First-principles data

Cd1 Mg2 Te5 Zn2 in Imm2, no. 44 was studied in HLE16, where its average electron effective mass equals 0.20 m0.

Within PBEsol, K4ZnSb2 in R-3m is found to have an average electron effective mass of 0.23 m0.

Al1 Au1 La1 in Imm2, no. 44 was studied in PBEsol, where its Voigt-Reuss-Hill Poisson ratio ν$_{VRH}$ equals 0.321, its longitudinal sound speed in the polycrystalline material equals 3.694 km/s, its transverse sound velocity v$_{t}$ of the polycrystalline aggregate equals 1.897 km/s and its θ$_{D}$ from elastic constants equals 223.2 K.

Within PBEsol, BaMn2Sn2 in I4/mmm is found to have a V/N of 24.4 Å3/atom.

Within SCAN+rVV10, A15 V$_{3}$Ge is found to have a V/N of 13.1 Å3/atom. Measurements on it find a volume of 13.65 Å³/atom (diffraction).

Ni3 Ti5 in P4/mmm, no. 123 was studied in HISS, where its calculated electronic band gap equals 0.00 eV.

Within LDA, Mo1 Pt3 in Pmmn, no. 59 (biaxial ε$_{∥}$ = +1.6%, (100) plane) is found to have a density of states within about 0.2 eV of the Fermi energy of 0.747 states/eV per atom, a strain energy E$_{s}$ of 12.51 meV atom⁻¹ and a direction-averaged in-plane stress σ$_{ip}$ (positive for tension) of 8.111 GPa.

Within PBEsol+DMFT, Co1 Mn3 Ni4 in P4/mmm, no. 123 (remark: not the ground state) is found to have a largest long-lived d-shell local moment in the paramagnetic state of 2.274 μB and a largest instantaneous d-shell moment m$_{inst}$ of 2.853 μB.

Within N12, Cd1 S2 Se1 Sn2 in P3m1, no. 156 is found to have a V/N of 24.0 Å3/atom.

Hf1 N6 Y4 Zr1 in C2/m, no. 12 (biaxial ε$_{∥}$ = -2.4%, (001) plane) was studied in r2SCAN+SOC, where its V/N equals 13.0 Å3/atom.

Within r2SCAN, Al2 As2 Bi1 Ga1 in I-4m2, no. 119 is found to have an average electron effective mass of 0.05 m0.

Within HSE06, Al1 Ga1 Te3 in Cc, no. 9 (biaxial ε$_{∥}$ = -2%, (100) plane) is found to have a calculated electronic band gap of 1.21 eV.

Within HSE06, L12 VPt$_{3}$ is found to have a V/N of 14.8 Å3/atom. In experiments on it, the volume is 14.49 Å³/atom (diffraction).

Sc3AsS2Se4 in Cm was studied in MACE-MPA-0+D3(BJ) (machine-learned potential) (remark: without LO-TO splitting), where its highest optical phonon frequency at Γ equals 300 cm-1.

Within PBEsol+SOC, GaPV2O8 in C2/m is found to have a calculated electronic band gap of 0.00 eV.

Within rVV10, At4 La4 S3 Se1 in Cm, no. 8 is found to have a bulk elastic modulus of 27 GPa.

Within r2SCAN, As4 B3 Sb1 in P-4m2, no. 115 (remark: without LO-TO splitting) is found to have a highest optical phonon frequency at Γ of 734 cm-1.

Within PET-MAD-S 1.6 (machine-learned potential), tetragonal scheelite BVO (remark: without LO-TO splitting) is found to have a highest optical phonon frequency at Γ of 790 cm-1. As measured, BiVO4 (monoclinic scheelite (clinobisvanite), C2/c) has a highest zone-centre phonon of 826 cm⁻¹ (powder, Raman spectroscopy).

indium antimonate (InSbO$_{4}$) in C2/m, no. 12 was studied in PBEsol (remark: without LO-TO splitting), where its highest optical phonon frequency at Γ equals 854 cm-1.

Within HSE06, Mg1 Se2 Te1 Zn2 in P3m1, no. 156 is found to have a V/N of 26.3 Å3/atom.

Within vdW-DF-C09, Ge1 Pt2 Si1 Ti2 in P-4m2, no. 115 (remark: doubtful: it includes the strain energy of another functional's geometry) is found to have a formation energy from the elements of -0.88 eV atom⁻¹.

Au1 Ga1 Mg1 Y1 in F-43m, no. 216 was studied in r2SCAN, where its V/N equals 20.3 Å3/atom.

Sn3TeS3Se2 in P3m1 was studied in vdW-DF2, where its formation energy from the elements equals -0.26 eV atom⁻¹.

Within PBEsol, Ir2 Pd1 Y3 in P4/mmm, no. 123 is found to have a bulk elastic modulus of 125 GPa.

nickel(II) oxide (NiO) in R-3m, no. 166 (-3% axial strain along [1-100] at fixed cross-section) was studied in r2SCANh, where its maximum atom-resolved spin moment equals 1.662 μB, its strain energy E$_{s}$ equals 9.743 meV atom⁻¹ and its uniaxial stress σ (positive in tension) equals -11.85 GPa. As measured, unstrained NiO (NaCl type, rhombohedrally distorted, R-3m) has an ordered moment of 1.8 μB (for Ni).

Cd1 O4 Zn3 in P-4m2, no. 115 was studied in HLE17, where its average electron effective mass equals 0.25 m0.

Pd5 Pt1 Sn2 in I4/mmm, no. 139 was studied in optB88-vdW, where its V/N equals 16.5 Å3/atom.

chalcopyrite copper indium sulfide (biaxially strained by -3% in the (100) plane, cell otherwise fixed) was studied in MGGAC, where its calculated electronic band gap equals 0.84 eV. In experiments on unstrained CuInS2 (I-42d), the band gap is 1.5 eV (optical absorption and thermoreflectance).

Within vdW-DF-C09, Ba1 Ir1 O6 Si1 in P312, no. 149 (+2% axial strain along [11-20] at fixed cross-section) is found to have a density of states within about 0.2 eV of the Fermi energy of 0.661 states/eV per atom, a spin polarisation of the electronic states near the Fermi level of 27.41 % and a maximum atom-resolved spin moment of 0.602 μB.

tetragonal silver cadmium iodide in I-42m, no. 121 was studied in PBEsol, where its lowest ω$_{opt}$(Γ) (< 0 if imaginary) equals 32.41 cm-1, its average high-frequency dielectric constant equals 5.077, its zero-frequency electronic refractive index (directional average) equals 2.253 and its extraordinary minus ordinary refractive index equals 0.006.

Within PBEsol+DMFT, MoCl6 in P-31m (at 1.5 GPa) is found to have a largest long-lived d-shell local moment in the paramagnetic state of 0.000 μB and a largest instantaneous d-shell moment m$_{inst}$ of 1.700 μB.

tungsten triselenide (WSe$_{3}$) in Pm-3m, no. 221 was studied in PET-OMAD-S (machine-learned potential), where its lowest ω$_{opt}$(Γ) (< 0 if imaginary) equals -33.94 cm-1.